Q: What does PBEsol give for 15R-zinc sulfide (under uniaxial strain of -1.5% in the [1-100] direction)?
A: The V/N is 19 Å^3/atom.
In the lab, unstrained ZnS (15-layer polytype, R3m) shows a volume of 19.85 Å³/atom (diffraction).